Within DFT-PBEsol, ordered Ba₀.₂₅Ca₀.₇₅Se (P4/mmm, #123) (at 6 GPa) is found to have a volume of 25.4 Å³/atom.
Within hybrid DFT (HSE06), Ti₃Cu (Pm-3n, #223) (on the lattice of Ti3Au) is found to have a calculated band gap of 0.00 eV.
Mg₂Zn₂S₃Se (P3m1, #156) was studied in ωB97X, where its calculated band gap equals 7.34 eV.
BaSrS₂O₈ (R-3, #148) (on the lattice of BaSrSe2O8) was studied in DFT (r2SCAN), where its lowest optical phonon at the zone centre (negative if imaginary) equals 50.36 cm⁻¹, its mean electronic relative permittivity equals 2.487, its long-wavelength refractive index (mean over directions) equals 1.577 and its birefringence (extraordinary less ordinary index) equals -0.025.
Sc₂MoZn₅ (I4mm, #107) was studied in DFT-PBEsol (remark: without LO-TO splitting), where its top optical phonon equals 282 cm-1.
CdIn₂SiO₆ (R3, #146) was studied in DFT (r2SCAN), where its calculated smallest direct gap equals 2.259 eV.
Within DFT-PBEsol, CsK₂Nb₃O₉ (P3m1, #156) is found to have a bulk modulus of 105 GPa.
Within PBEsol on HSE06 bands + SOC, chalcopyrite zinc germanium nitride is found to have an electron mobility at 300 K (mean over directions) of 1119 cm²/(V s), an electron mobility at 300 K (in the basal plane) of 1086 cm²/(V s), an electron mobility at 300 K (along c) of 1183 cm²/(V s), a hole mobility at 300 K (mean over directions) of 96.12 cm²/(V s), a hole mobility at 300 K (in the basal plane) of 77.41 cm²/(V s) and a hole mobility at 300 K (along c) of 133.6 cm²/(V s). Experimentally, ZnGeN2 (alloy, P63mc) has an electron mobility of 17 cm²/(V s) (film, 295 K, Hall mobility, Hall effect). Experimentally, ZnGeN2 (phase not stated) has an electron mobility of 17 cm²/(V s) (highest obtained, unintentionally n-type, defective film on sapphire).